Computed values

1. Hg₄Te₃Se (P4̄3m): revPBE+D3(BJ) heat of formation -0.05 eV/atom
2. tantalum pentoxide (Ta₂O₅) (Cmmm), +2% biaxial strain in the (100) plane: PBEsol (remark: doubtful) effective mass of electrons 0.58 m_e
3. titanium dioxide (TiO₂) (Pnma), +2% biaxial strain in the (010) plane, other dimensions held: GFN1-xTB (tight binding) (remark: doubtful: it relaxed to a cell whose proportions differ from the given one's by over 8%) E_strained − E_unstrained 6.894 meV/atom, average in-plane normal stress (+ tensile, − compressive) 3.721 GPa
4. AlB₅N₆ (P6̄2m): HSE06@PBE calculated smallest direct gap 5.230 eV
5. HZO (HfZrO₄) (P2₁/c): PBE atomic volume 12.9 A^3/atom
6. Co₂PtNiSi₄ (Pm), -1.5% biaxial strain in the (001) plane, other dimensions held: PBEsol mean density of states in a window of roughly ±0.2 eV centred on EF 0.253 states/eV per atom, E_strained − E_unstrained 8.935 meV/atom, average in-plane normal stress (+ tensile, − compressive) -7.853 GPa
7. manganese(II) bromide (MnBr₂) (C2/m), at 4.5 GPa: LDA atomic volume 21.8 A^3/atom
8. cubic strontium titanate (Pm3̄m), at 16 GPa: PET-MAD-S 1.6 (machine-learned potential) (remark: without LO-TO splitting) ω_max(Γ) 615 1/cm [experimental value: SrTiO3 (cubic perovskite, Pm-3m) at ambient pressure: highest zone-centre phonon = 546 cm⁻¹ (earlier experimental reports)]